Calculations on tetragonal Cs₃FeBr₅ [I4/mcm] with r2SCAN+U+rVV10 yield a formation energy of -1.68 eV/atom. Calculations on tetragonal Y₄Ni₃Al₁₆ [P4/mmm] with r2SCAN yield a formation energy of -0.51 eV/atom. Calculations on monoclinic NaCuOsO₅ [C2/c] with r2SCAN+U yield a formation energy of -1.19 eV/atom. With r2SCAN+rVV10, we obtain for BaTlInAs2 [C2/m] a formation energy of -0.67 eV/atom. Calculations on orthorhombic Cs₂MnNbSe₄ [Fddd] with r2SCAN+rVV10 yield a formation energy of -1.21 eV/atom. Calculations on Y2Zn17 [P63/mmc] with r2SCAN yield a formation energy of -0.28 eV/atom. Measurements on Y2Zn17 (R-3m) find a formation enthalpy of -533 kJ/mol (298 K, Zn vapour pressure). With r2SCAN, we obtain for antiperovskite Ti₃InC [Pm-3m] a formation energy of -0.65 eV/atom. With r2SCAN+rVV10, we obtain for RbKNbBr6 [P-31c] a formation energy of -1.43 eV/atom. With r2SCAN, we obtain for cubic YHfCo₄ [F-43m] a formation energy of -0.13 eV/atom. Calculations on orthorhombic BaInAl [Pnma] with r2SCAN yield a formation energy of -0.46 eV/atom. With r2SCAN+rVV10, we obtain for Al2Se3 [P21/c] a formation energy of -0.98 eV/atom. In experiments on Al2Se3 (monoclinic, Cc), the formation enthalpy is -566.9 kJ/mol (298.15 K). Calculations on LaGdSi2I2 [P3m1] with r2SCAN+rVV10 yield a formation energy of -1.22 eV/atom. Calculations on monoclinic C₁₆H₁₂BrN [C2] with r2SCAN+rVV10 yield a formation energy of 0.07 eV/atom. Calculations on monoclinic LiPuBr₃ [P2₁/m] with r2SCAN+rVV10 yield a formation energy of -1.73 eV/atom. Calculations on monoclinic Ta₂Sb₅S₁₂ [C2/m] with r2SCAN+rVV10 yield a formation energy of -0.49 eV/atom. Calculations on triclinic Mn₇Ti(PO₄)₁₂ [P1] with r2SCAN+U yield a formation energy of -2.14 eV/atom. With r2SCAN+rVV10, we obtain for trigonal MnTi₅S₁₀ [P-3m1] a formation energy of -1.47 eV/atom. Calculations on monoclinic BaCa₃Zn [P2₁/m] with r2SCAN yield a formation energy of -0.06 eV/atom. Calculations on monoclinic SrGaPaO₅ [C2/c] with r2SCAN yield a formation energy of -3.18 eV/atom. With r2SCAN, we obtain for hexagonal Sc₄AuC₂Sb [P-6m2] a formation energy of -0.79 eV/atom. Calculations on 2H-tantalum ditelluride with r2SCAN+rVV10 yield a formation energy of -0.40 eV/atom. With r2SCAN+rVV10, we obtain for Fr3Hg2Cl7 [I4/mmm] a formation energy of -1.61 eV/atom. With r2SCAN, we obtain for rhombohedral Ca₂Pd₅Zn₁₂ [R-3m] a formation energy of -0.41 eV/atom. With r2SCAN+U, we obtain for orthorhombic BaFe(PO₄)(OH) [P2₁2₁2₁] a formation energy of -2.43 eV/atom.